Computed values

1. RbLi2InBr5Cl [P1], at 2 GPa: WC computed direct band gap 2.879 eV
2. Sr2ScNbO6 [R-3]: LC-ωPBE computed direct band gap 10.24 eV
3. GeSi5 [Imm2]: GW (G0W0 from r2SCAN) computed direct band gap 1.699 eV
4. AgBiSTe [R3m]: DSH computed direct band gap 1.568 eV
5. Sc3AsS2Se4 [Cm], +1.5% uniaxial strain along [010]: r2SCAN computed direct band gap 1.247 eV
6. SrSc2O4 [Ama2], +1% biaxial strain in the (010) plane, other dimensions held: HISS computed direct band gap 5.784 eV
7. 1T-HfSe2 [P-3m1], +3.6% shear strain between [1-100] and [11-20]: r2SCANh computed direct band gap 2.040 eV; vs observed: unstrained HfSe2 (1T, P-3m1): smallest direct gap = 2.02 eV (reflectivity)
8. SrZn2O3 [Immm], -3% biaxial strain in the (001) plane: r2SCAN computed direct band gap 2.515 eV
9. stannite BeCu2SnS4: HSE06 computed direct band gap 1.287 eV
10. BeBr2 (beryllium bromide) [Ibam]: HSE06+D3(BJ) computed direct band gap 6.721 eV
11. BeZn4S3Te2 [R3m], +2% biaxial strain in the (10-10) plane, other dimensions held: r2SCAN computed direct band gap 0.792 eV
12. PdO2 (palladium dioxide) [P6_3mc], +1.5% biaxial strain in the (0001) plane, other dimensions held: rMGGAC computed direct band gap 1.893 eV
13. PbSi6C7 [R3m]: HISS+SOC computed direct band gap 2.066 eV
14. ScIn2AlN4 [R-3m]: HSE12 computed direct band gap 3.299 eV
15. HgCd3Se4 [P-43m], on the lattice of HgZn3Se4: HSE06 computed direct band gap 1.376 eV
16. Rb2Mg2PSb [P4mm]: TPSSh computed direct band gap 1.919 eV
17. ZrTi2SnS8 [P2/m], +1.5% biaxial strain in the (001) plane, other dimensions held: r2SCAN computed direct band gap 0.654 eV
18. Ruddlesden-Popper Ba2ZrO4 [I4/mmm], +1% uniaxial strain along [100]: HSE06 computed direct band gap 4.724 eV
19. InMoO4F [C2/m], at 3 GPa: r2SCAN computed direct band gap 4.342 eV
20. CdHgMg4S6 [P3m1]: mBJ computed direct band gap 2.126 eV
21. BeZn2Te3 [Imm2]: BLYP+U computed direct band gap 1.406 eV
22. NaSe [P-1]: BEEF-vdW computed direct band gap 1.131 eV
23. CsMg4PAs2 [P4/mmm], +2% biaxial strain in the (100) plane: HSE06 computed direct band gap 1.998 eV, E_strained − E_unstrained 4.432 meV atom⁻¹, direction-averaged in-plane stress σip (positive for tension) 1.295 GPa
24. CuHg2AlTe4 [I-42m]: r2SCAN+SOC computed direct band gap 0.263 eV
25. MgSnP2O8 [C2/m], -0.5% biaxial strain in the (100) plane: DD-RSH-CAM computed direct band gap 7.514 eV
26. Ca2MgS3 [Immm]: r2SCANh computed direct band gap 4.303 eV
27. Cd6SeTe5 [P3m1]: HSE06 computed direct band gap 1.271 eV
28. MgAl2Se4 [I-42m], +3% biaxial strain in the (001) plane, other dimensions held: QSGW computed direct band gap 3.917 eV
29. CNH6F [R3m], +0.5% biaxial strain in the (0001) plane: LDA computed direct band gap 6.463 eV
30. Mg6GeO8 [Fm-3m]: LDA computed direct band gap 4.318 eV
31. In2O3 (indium sesquioxide) [Pbcn], +4.5% biaxial strain in the (001) plane: HSE06 computed direct band gap 1.970 eV; vs observed: unstrained In2O3 (bixbyite, Ia-3): optical gap = 3.71 eV
32. CaMgAsI [R-3m], on the lattice of CaMgSbI: r2SCAN+rVV10 computed direct band gap 2.489 eV